First-principles data

Compound & Space group & Case & lab value & Functional & Result \\
\hline
MnNiP & P$\bar{6}$2m, hexagonal & +3% biaxial strain in the (0001) plane & - & DFT (LDA) & unit-cell edge length a 5.895 Å; unit cell dimension c 3.260 Å; volumetric mass density 7.343 g/cm3; ⟨d$_{NN}$⟩ 2.255 Å; shortest Mn nearest-neighbour distance 2.338 Å; maximum distance from Mn to its first-shell neighbors 2.626 Å \\
TaSbO$_{5}$ & I4mm, tetragonal & at 10 GPa & - & DFT-PBEsol & unit-cell edge length a 5.267 Å; unit cell dimension c 8.660 Å; volumetric mass density 5.290 g/cm3; ⟨d$_{NN}$⟩ 1.862 Å; shortest Ta nearest-neighbour distance 1.804 Å; maximum distance from Ta to its first-shell neighbors 1.895 Å \\
CaIrO3 & Cmcm & -1% biaxial strain in the (001) plane & CaIrO3 (Cmcm): a = 3.136, b = 9.883, c = 7.299 Å (293 K, diffraction, on the paper's own axes) & DFT-PBE & unit-cell edge length a 3.177 Å; lattice parameter b 9.754 Å; unit cell dimension c 7.399 Å; volumetric mass density 8.119 g/cm3; ⟨d$_{NN}$⟩ 2.081 Å; shortest Ca nearest-neighbour distance 2.316 Å \\
CdZn5S3Se3 & Cm & - & - & DFT (LDA) & unit-cell edge length a 19.34 Å; lattice parameter b 3.881 Å; unit cell dimension c 6.756 Å; volumetric mass density 5.094 g/cm3; ⟨d$_{NN}$⟩ 2.356 Å; lattice angle β of the conventional cell 96.75 deg \\